Computed values

Within optB86b-vdW, thorium nitride chloride (R-3m) is found to have a calculated VBM–CBM gap of 2.02 eV. When ThNCl (P4/nmm) is measured, the band gap is 3.79 eV (UV-vis diffuse reflectance).

thorium zinc telluride (Th2Zn2Te) (R-3m) was studied in RPBE, where its ΔE_H (RPBE) equals -0.58 eV.

Within DFT (r2SCAN), a (10-1) slab of B3InO6 (C2) is found to have a surface energy γ of 0.83 J m⁻².

Within a calculation of effective masses (r2SCAN on HSE06's structure, without spin-orbit coupling), GeMg2N4Si (Pc) is found to have an abs(Ec↑ − Ec↓) of 0.00 eV, an energy of the next band above the CBM at the same k-point, relative to the CBM of 1.99 eV, a minimum VB1–VB2 splitting over states near the VBM of 0.03 eV, a hole effective mass in the lightest direction of 1.06 m_e, an effective hole mass mh* along the direction of largest mass of 3.74 m_e and a splitting between the spin-up and spin-down valence band maxima of 0.00 eV.

intermetallic FeCo6Ga5 (P-3m1) was studied in DFT (r2SCAN), where its G equals 101 GPa and its E equals 258 GPa.

Within r2SCAN+rVV10, Ag8In24P16Te16Zn (Cm) (no spin) is found to have an E_f of -0.29 eV atom⁻¹.

Within DFT (r2SCAN), Ge2HfO6 (C2/c) is found to have a ρ of 5.52 g cm⁻³, an energy above the lowest-energy combination of other phases of 72 meV/atom and a cohesion energy of 5.87 eV atom⁻¹.

stannite-type Cu2SiTe4Zn was studied in HSE06 with spin-orbit coupling where it matters, averaged at 300 K, over all directions, where its HSE06 mean hole effective mass mh* equals 0.40 m_e.

Within B3LYP, zinc-blende AlP (F-43m) is found to have an E_f of -0.96 eV atom⁻¹. Experiment gives AlP (F-43m) a formation enthalpy of -39.3 kcal/mol (298 K).

Within r2SCAN+rVV10, a (001) slab of zinc zirconium nitride (ZnZrN2) (I4_1/amd) (remark: the crystal distorts in a learned potential) is found to have an IE (semilocal DFT) of 3.91 eV and a semi-local DFT electron affinity (EA) of 2.83 eV.

The (001) surface of Zr4RuPd (P4/mmm) was studied in DFT (r2SCAN), where its WF equals 4.20 eV.

Within r2SCAN+rVV10, hafnium tantalum carbide (HfTaC2) (R-3m) is found to have an E_f of -0.97 eV atom⁻¹.

Fe2Ge2NSr2 (C2/m) was studied in DFT (r2SCAN), where its G equals 39 GPa and its E equals 95 GPa.

Within B3LYP, a neutral S vacancy in sulvanite-type Cu3NbS4 (P-43m) (S-rich) is found to have a defect formation enthalpy ΔHf of 3.48 eV.

Within DFT (r2SCAN), Cu2CdSnSeS3 (Cm) is found to have a high-frequency dielectric constant ε∞ (r2SCAN) of 10.81.

Within r2SCAN+rVV10, a (01-1) slab of Au3HoN20O56 (P-1) (remark: may be polar) is found to have a surface energy γ of 0.36 J m⁻².

Within DFT (r2SCAN), a (100) slab of zirconium titanium tin oxide (Zr3TiSn4O12) (Pm) is found to have a surface energy γ of 0.68 J m⁻².

Sc7In8NbF48 (R-3) was studied in hybrid DFT (HSE06), where its calculated VBM–CBM gap equals 2.22 eV.

Bi2Ge2O7 (C2/m) was studied in DFT (r2SCAN), where its STH level depth equals 1.06 eV and its self-trapping energy of the hole polaron equals 0.25 eV.

Within DFT-PBEsol, scandium vanadium boride (ScVB4) (P6/mmm) is found to have a ρ of 4.47 g cm⁻³, an energy above the lowest-energy combination of other phases of -36 meV/atom and an electronic density of states at the Fermi level N(EF) of 0.21 per eV per atom.

Within r2SCAN+rVV10, HgZn2Te3 (Cc) is found to have an atomic volume of 30.1 A^3/atom.

yttrium oxide (Y6O) (Pnma) was studied in DFT (r2SCAN), where its net magnetic moment μ equals 0.00 μ_B/atom.

intermetallic Th3Tl5 (Cmcm) was studied in DFT (r2SCAN), where its ρ equals 12.52 g cm⁻³, its energy above the lowest-energy combination of other phases equals -8 meV/atom, its cohesion energy equals 3.78 eV atom⁻¹ and its electronic density of states at the Fermi level N(EF) equals 0.53 per eV per atom.

Within a search for hops corrected in HSE06 (with a learned potential, which alone relaxed some or all structures), silicocarnotite-type Ca3O12Si3Y2 (ion: Cu, by: interstitial, directions: 1) is found to have a HSE06 migration barrier of interstitial Cu along the lowest-energy path of 1.53 eV.

A (121) slab of intermetallic MnPt4 (I4/m) was studied in DFT (r2SCAN) (remark: on (121), O next to Mn, H to Pt), where its ΔE‡_diss(H2O*, r²SCAN) equals 0.83 eV, its DFT-r2SCAN reaction barrier for H2O dissociation starting from the free molecule and clean surface equals 0.14 eV, its dissociative chemisorption energy of H2O with fragments on neighbouring sites at the r²SCAN level equals -0.21 eV and its H2O dissociation TS energy (r2SCAN) equals 0.141 eV.

Within DFT (r2SCAN), a (40-1) slab of indium gallium aluminum oxide (InGaAl2O6) (Cm) is found to have a surface energy γ of 1.10 J m⁻².

Within DFT (r2SCAN), a (111) slab of intermetallic MgTiGa2 (P4/mmm) (remark: on (111), C next to Mg and Ti, H to Ga, Mg and Ti) is found to have a dissociative chemisorption energy of CH4 with fragments on neighbouring sites at the r²SCAN level of 0.00 eV.

hafnium thallium nitride (Hf2TlN) (P6_3/mmc) was studied in DFT (r2SCAN), where its atomic volume equals 17.0 A^3/atom.

ScAl15Si8Se8 (C2) was studied in r2SCANh, where its calculated VBM–CBM gap equals 1.85 eV.

yttrium iron gallium oxide (Y3Fe4GaO12) (I-42d) was studied in r2SCAN+U, where its net magnetic moment μ equals 0.00 μ_B/atom.

Within DFT (r2SCAN), intermetallic YPd3Au2 (P6/mmm) is found to have a net magnetic moment μ of 0.00 μ_B/atom.

The (10-12) surface of Ti10Ga3Sb3 (P-62m) was studied in DFT (r2SCAN), where its WF equals 4.19 eV.